Computed values

crystal, space group, case, method, remark, result, experiment
AlGaF6, R-3, -, WC, -, theoretical bandgap energy 5.71 eV, -
Ga3Al2As3Sb2, I-4m2, -, PBE, -, formation energy -0.27 eV atom⁻¹, -
ordered Sn0.5Ge0.5, P3m1, "Sb incorporated on the Ge sublattice (site 1 of 3), 1 in 12", MACE-MPA-0 (machine-learned potential), -, substitution energy 0.12 eV, -
hafnium vanadium sulfide HfVS4, C2/m, "freestanding sheet, 1 layer", PBE, -, theoretical bandgap energy 0.00 eV, -
lithium aluminum sulfide LiAlS2, P3m1, "(11-20)-oriented surface, 9.4 Å film", PBEsol, -, average distance from each atom to its closest neighbor 2.234 Å; slab thickness between the outermost nuclei 8.499 Å; minimum atomic pair distance r_min 2.108 Å, -
In3GaP2As2, Pm, "neutral P interstitial, 32-atom cell", HSE06, -, total spin magnetic moment of the cell 1 μB; largest local spin magnetic moment μ_spin 0.179 μB, -
niobium molybdenum nitride Nb2MoN3, P-6m2, "Ta incorporated on the Nb sublattice, 1 in 8", PBEsol, -, substitution energy 0.08 eV, -
GdCo5, P6/mmm, -, rSCAN, not the ground state, net spin moment 2.47 Bohr magnetons per atom, "net moment 0.29 μB/atom (at 4 K, by SQUID magnetometry, on a single crystal)"
intermetallic Mn2CoPd(110) surface, P4/mmm, 6.2 Å film, PBEsol, -, average distance from each atom to its closest neighbor 2.463 Å; slab thickness between the outermost nuclei 4.166 Å; minimum atomic pair distance r_min 2.326 Å, -
manganese telluride MnTe2, Pa-3, "(001)-oriented surface, 13.4 Å film", PBE, -, slab thickness between the outermost nuclei 11.87 Å; minimum atomic pair distance r_min 2.671 Å, -
Pb3S2Se(10-10) surface, P-3m1, 3.7 Å film, RPBE, -, conduction band minimum below the vacuum level 3.41 eV, -
TiTaCo2Si2, Pmn21, -, MACE-MPA-0 (machine-learned potential), without LO-TO splitting, ω_max(Γ) 432 cm-1, -
SnGeO4, P-421m, -, PBEsol, -, theoretical minimum direct band gap 0.986 eV, -
titanium silicide TiSi, Cmmm, -, PBE, doubtful: it includes the strain energy of another functional's geometry, formation energy -0.52 eV atom⁻¹, TiSi (Pnma): formation enthalpy -39.2 kcal/mol (298 K)
strontium hafnium phosphide SrHfP2, R-3m, "Ba incorporated on the Sr sublattice, 1 in 7", r2SCAN, -, DOS within ~0.4 eV of EF 0.118 states/eV per atom, -
intermetallic CoCuSn2(10-10) surface, P-3m1, 6.9 Å film, RPBE, -, work function Φ 3.91 eV, -
Co3Ni2Si10, C2/m, "(100) surface, 10.8 Å film", r2SCAN, -, work function Φ 5.03 eV, -
Li16Nb2N8O, R-3, "neutral Li vacancy (next to 6 Li, 3 N and 1 O), 27-atom cell", PBE, -, mean outward NN displacement Δr around the defect -0.072 Å; maximum atomic displacement in the host lattice 0.266 Å, -
thallium bismuth selenide TlBiSe2, R-3m, "(11-20)-oriented surface, 6.5 Å film", HSE03, -, IP 4.49 eV, -
strontium platinum germanide SrPtGe3, I4mm, "(100)-oriented surface, 4.5 Å film", PBEsol, doubtful, DOS within ~0.2 eV of EF 0.713 states/eV per atom, -
L12 ScPd3, Pm-3m, "neutral Sc vacancy, 32-atom cell, Pd-rich", PET-OMat-S (machine-learned potential), -, energy of formation 1.20 eV, -
lead oxide Pb2O3, P2_1/c, "(010)-oriented surface, 8.6 Å film", PBE, -, surface formation energy 0.50 J/m^2, -
intermetallic AuNiPdSn, P3m1, -, PBE, doubtful: it includes the strain energy of another functional's geometry, formation energy 0.01 eV atom⁻¹, -
BaFe2PAs(100) surface, I4mm, 7.8 Å film, RPBE, doubtful, DOS within ~0.2 eV of EF 1.450 states/eV per atom, -
TiSnS3Se, P3m1, "neutral Sn antisite on the Se site, 24-atom cell", LDA, doubtful, total spin magnetic moment of the cell 0.290 μB; largest local spin magnetic moment μ_spin 0.082 μB, -
yttrium aluminum tin silicide Y2Al3SnSi, Cm, "(010)-oriented surface, 8.2 Å film", PBEsol, -, work function Φ 4.02 eV, -
strontium scandium tantalum oxide Sr2ScTaO6, Fm-3m, -, PBE, -, formation energy -3.17 eV atom⁻¹, -
ordered In0.5Ga0.5N, Cm, -, r2SCAN, -, a-axis lattice constant 12.38 Å; lattice parameter b 3.352 Å; lattice parameter c 8.018 Å, -
TiPS3, R-3, "freestanding sheet, 3 layers", LDA, doubtful, work function Φ 4.40 eV, -
ZrVN2, P-3m1, "Nb substituting for Zr, under -4.5% of biaxial strain in the (0001) plane (on the ordered crystal's own axes), 1 in 9", PET-MAD-S 1.6 (machine-learned potential), -, substitution energy -0.18 eV, -
tantalum molybdenum selenide TaMoSe4, P-6m2, "neutral Se antisite on the Mo site, 24-atom cell, from the pure elements", PBE+D3(BJ), -, energy of formation 4.48 eV, -
intermetallic Ti3Pd5, P4/mmm, -, PBEsol, -, a-axis lattice constant 3.259 Å; lattice parameter c 11.34 Å, "a = 3.263, c = 11.436 Å (tetragonal tP8)"